crystal  symmetry  system  lab value  method  remark  average volume per atom [Å^3/atom]
orthorhombic PbCd$_{2}$SnS$_{4}$  Pmmm  -  -  DFT (r2SCAN)  -  23
In3GaTe3Se  Cm  +1.5% uniaxial strain along [010]  -  DFT (PBEsol)  -  27
hexagonal Zr$_{2}$NiSbP  P6$_{3}$/mmc  -  -  DFT (r2SCAN)  -  18
orthorhombic WMo$_{3}$S$_{6}$Se$_{2}$  Imm2  -  -  rev-vdW-DF2  -  19
monoclinic SOCl$_{2}$ (sulfurous dichloride)  P2$_{1}$/m  -  -  rev-vdW-DF2  -  24
rhombohedral ZnAl$_{2}$Se$_{4}$ (zinc aluminum selenide)  R$\bar{3}$m  biaxial ε$_{∥}$ = +3%, (0001) plane  unstrained ZnAl2Se4 (I-4): volume 23.58 Å³/atom (diffraction)  rev-vdW-DF2  -  25
cubic Ti$_{3}$Cr$_{5}$  Im$\bar{3}$m  -  -  DFT (r2SCAN)  doubtful  14
monoclinic C$_{8}$H$_{8}$N$_{4}$O$_{2}$  P2$_{1}$/c  pressure: 2 GPa  C8H8N4O2 (P21/c) at ambient pressure: volume 8.95 Å³/atom (100 K, diffraction)  HSE06+D3  -  8
rhombohedral HfNb$_{3}$O$_{6}$  R$\bar{3}$  -  -  DFT (PBEsol)  -  14
tetragonal In$_{5}$BP$_{2}$As$_{4}$  P4mm  -  -  DFT (r2SCAN)  -  22
cubic UAs (uranium monoarsenide)  Fm$\bar{3}$m  -  volume 23.96 Å³/atom (diffraction)  SevenNet-l3i5 (machine-learned potential)  -  24
trigonal ordered Ga$_{0.75}$Al$_{0.25}$N  P3m1  -1.6% strain applied along the [0001] axis  -  DFT (r2SCAN)  -  11
C2HCl5  Pnma  +2.4% uniaxial strain along [001]  -  r²SCAN+D4  -  22
monoclinic Fe$_{2}$Co$_{2}$Pt$_{4}$Ni$_{5}$  Cm  -  -  DFT (PBEsol)  -  12
LuAuPd4  F-43m  -  -  hybrid DFT (HSE06)  -  17
hexagonal PtGe (platinum monogermanide)  P6$_{3}$/mmc  -  PtGe (Pnma): volume 16.08 Å³/atom (diffraction)  AM05  -  17
Hg3Mg5S7Se  P3m1  -2% biaxial strain in the (0001) plane  -  DFT (r2SCAN)  -  24
orthorhombic Pd$_{4}$Mn$_{5}$  Immm  -  -  MACE-MPA-0 (machine-learned potential)  not the ground state  15
hexagonal Zr$_{2}$Ir$_{2}$SnAl  P$\bar{6}$m2  -  -  PET-OMAD-S (machine-learned potential)  -  17
tetragonal Ru$_{2}$Al$_{3}$  I4/mmm  -  -  DFT (r2SCAN)  -  14
monoclinic Cd$_{6}$STe$_{5}$  C2/m  -  -  DFT (PBEsol)  -  26
orthorhombic SrLaVO$_{4}$  Cmmm  -  -  DFT (PBEsol)  -  13
monoclinic Pd$_{5}$Si  C2/m  -  -  SevenNet-l3i5 (machine-learned potential)  -  15
orthorhombic WNi$_{2}$Si$_{3}$  Pmc2$_{1}$  biaxial ε$_{∥}$ = +0.75%, (100) plane  -  DFT (r2SCAN)  -  13